{"compound": "LiCaGa", "space_group": "P-6m2, No. 187", "system": "at the lattice parameters of LiCaSn", "method": "DFT-PBEsol", "lowest optical phonon at the zone centre (negative if imaginary) [cm⁻¹]": 44.99}
{"compound": "AgAl", "space_group": "P-6m2", "system": "+2.4% uniaxial strain along [0001]", "method": "SevenNet-0 (machine-learned potential)", "lowest optical phonon at the zone centre (negative if imaginary) [cm⁻¹]": 99.87}
{"compound": "InGaP2", "space_group": "P3m1", "method": "PET-OMat-S+D3(BJ) (machine-learned potential)", "lowest optical phonon at the zone centre (negative if imaginary) [cm⁻¹]": 42.92}
{"compound": "CuIn2SnO6", "space_group": "P-6m2", "method": "MACE-MPA-0 (machine-learned potential)", "lowest optical phonon at the zone centre (negative if imaginary) [cm⁻¹]": -32.35}
{"compound": "InGaN2", "space_group": "P3m1", "system": "+0.5% biaxial strain in the (10-10) plane", "method": "GFN1-xTB (tight binding)", "lowest optical phonon at the zone centre (negative if imaginary) [cm⁻¹]": 79.15}
{"compound": "InSbS3", "system": "sheet, on the lattice of InSbSe3", "method": "DFT-PBEsol", "lowest optical phonon at the zone centre (negative if imaginary) [cm⁻¹]": 42.66}
{"compound": "ordered Si0.5Ge0.5", "space_group": "Cm, No. 8", "system": "ε_biax = +0.8% in the (010) plane", "method": "Tersoff (force field)", "lowest optical phonon at the zone centre (negative if imaginary) [cm⁻¹]": 143.2}
{"compound": "vacancy-ordered double perovskite Cs2PtCl6", "space_group": "Fm-3m", "method": "DFT-PBEsol", "lowest optical phonon at the zone centre (negative if imaginary) [cm⁻¹]": 49.18, "mean electronic relative permittivity": 3.245, "long-wavelength refractive index (mean over directions)": 1.801, "birefringence (extraordinary less ordinary index)": 0.000, "measured": "refractive index = 1.757 (on a powder)"}